orthorhombic Ni3Si4Zr2 (#64) by r²SCAN -> formation energy -0.81 eV/atom
ZrNi4Sn (F-43m) by r²SCAN -> formation energy -0.36 eV/atom
Al7CrW12O48 (P1) by r²SCAN -> formation energy -2.56 eV/atom
orthorhombic CeO3Sr (#62) by HSE -> formation energy -3.20 eV/atom; vs experimental value: formation enthalpy -1687 kJ/mol (298.15 K, solution calorimetry in HCl + KI)